Calculated properties

compound	space group	case	theory	remark	result	experiment
K2Ba6Cd7Sn9Ge30	R3	-	r²SCAN+rVV10	-	compression modulus 51 GPa	-
Tl5SrTiNbSe8	P21	-	r²SCAN+rVV10	-	enthalpy of formation -0.94 eV per atom	-
monoclinic Li₂WO₄	C2, monoclinic	-	r²SCANh	without LO-TO splitting	highest phonon wavenumber at q = 0 (without LO–TO splitting) 869 1/cm	-
orthorhombic Ta₃H₂	Cccm, orthorhombic	-	r²SCAN+rVV10	-	enthalpy of formation -0.22 eV per atom	-
rhombohedral Ti₅B₄C₃	R3̄m, rhombohedral	-	r²SCAN	-	calculated Eg 0.00 eV	-
triclinic In₂GaAlSiTe₄	P1, triclinic	-	r²SCAN+rVV10	-	compression modulus 36 GPa	-
cubic CuIn₂S₄	Fd3̄m, cubic	-	r²SCAN	-	shear modulus 29 GPa; E-modulus 78 GPa	-
rhombohedral ordered W₀.₅Mo₀.₅B₂	R3m, rhombohedral	-	r²SCAN	-	magnetic moment per atom 0.00 Bohr magnetons per atom	-
monoclinic GeSi₂Se₆	C2/c, monoclinic	-	HSEsol, of the electrons alone, at long wavelengths	-	linear birefringence 0.165; index of refraction 2.538	-
rhombohedral CsTe₂O₆	R3̄m, rhombohedral	-	r²SCAN	-	average volume per atom 15.7 Å³/atom	volume = 15.51 Å³/atom (110 K, diffraction)
orthorhombic (SF₃)(BF₄)	Pnma, orthorhombic	-	HSE06+D3	-	calculated minimum direct band gap 7.63 eV; volumetric mass density 2.38 g/cm^3	-
CaZrSb	P4/nmm	-	r²SCAN	-	magnetic moment per atom 0.00 Bohr magnetons per atom	-
hexagonal MoBe₄C₃	P6₃/mmc, hexagonal	temperature: 300	r²SCAN	-	lattice thermal conductivity along [001] at 300 K obtained by solving the BTE with r2SCAN force constants 24.70 W/(m K); lattice thermal conductivity enhancement on isotopic purification at 300 K (r2SCAN) 10.3 %	-
triclinic Ge₅As₄P₂₅	P1̄, triclinic	-	r²SCAN+rVV10	-	enthalpy of formation 0.00 eV per atom	-
rhombohedral W₂Os₂N	R3̄m, rhombohedral	-	a learned potential, on a structure that the potential relaxed and DFT didn't	-	volume after relaxation with a machine-learning interatomic potential instead of DFT 12.74 Å³/atom; MLIP formation energy (MLIP-relaxed structure, no DFT relaxation) -0.113 eV per atom; MLIP energy above competing phases (MLIP-relaxed structure, no DFT relaxation) 55 meV per atom	-
rhombohedral ZnIn₂Ga₂As₄Te	R3m, rhombohedral	(112̄3) slab	r²SCAN+rVV10	-	γ_surf 0.74 J/m2	-
alpha-MoB2	P6/mmm	-	r²SCAN	-	average volume per atom 8.7 Å³/atom	volume = 8.27 Å³/atom (diffraction)
tetragonal CuS₂	P4̄2₁m, tetragonal	-	r²SCAN	-	signed spin polarisation of the current (majority +, minority −) 0.00 %; smallest unscreened plasma frequency for any polarisation direction 2.95 eV; plasma frequency maximized over polarization directions 3.01 eV; ρλ product 18.3 10⁻¹⁶ Ω m²; resistivity–mean free path product along the most favorable axis 18.0 10⁻¹⁶ Ω m²; resistivity times electron mean free path along the axis where the product is largest 18.9 10⁻¹⁶ Ω m²	-
monoclinic CsTlBa₂V₂O₈	P2₁, monoclinic	-	r²SCAN, harmonic	-	lowest zone-center optical phonon frequency from r2SCAN (imaginary modes shown as negative) 32 1/cm; largest vibrational wavenumber at the Brillouin-zone centre (r2SCAN, LO shift omitted) 869 1/cm; softest cell-doubling zone-boundary phonon in r2SCAN (imaginary frequencies given as negative) 26 1/cm; most negative vibrational frequency with the r2SCAN meta-GGA (0 if all frequencies are real) 0 1/cm; highest phonon frequency calculated with r2SCAN 894 1/cm; ⟨ωph⟩ (r2SCAN) 302 1/cm	-
orthorhombic ScMgRuB₆	Pbam, orthorhombic	-	HSE06	-	calculated Eg 0.00 eV	-
cubic V₂SiO₄	Fd3̄m, cubic	temperature: 300	Boltzmann equation in r²SCAN+U	-	average phonon linewidth-to-frequency ratio at 300 K from the Boltzmann transport equation with r2SCAN+U 0.62 %; off-diagonal share of the phonon thermal conductivity at 300 K in an r2SCAN+U BTE calculation 1.26 %	-
hexagonal Bi₂Nb₃O₆	P6̄2m, hexagonal	-	r²SCAN, intrinsic part, bands filled at 300 K	-	spin Hall conductivity (r2SCAN) 247 ħ/e S/cm; SHC for spin along the spin-current direction (r2SCAN) 275 ħ/e S/cm	-
orthorhombic ZnGeN₂	Pna2₁, orthorhombic	temperature: 300	Boltzmann equation in PET-MAD, on a structure that the potential relaxed and DFT didn't	-	average phonon thermal conductivity at 300 K from Boltzmann transport with an ML potential 67.32 W/(m K); κph at 300 K along the most thermally conductive direction, from the BTE using a machine learning potential (MLP) 70.44 W/(m K); phonon thermal conductivity κph in the direction where it is lowest, from the Boltzmann equation with an ML potential at 300 K 63.80 W/(m K); highest-to-lowest directional ratio of lattice thermal conductivity κl at 300 K obtained by solving the BTE with a machine learning potential (MLP) 1.10; mean phonon thermal conductivity κph at 300 K for isotopically pure material (Boltzmann transport, machine-learned force field) 73.48 W/(m K); mean relative phonon linewidth at 300 K (BTE, machine-learning potential) 0.70 %	-
monoclinic NbWReS₆	P2₁/m, monoclinic	-	r²SCAN	-	average volume per atom 19.3 Å³/atom	-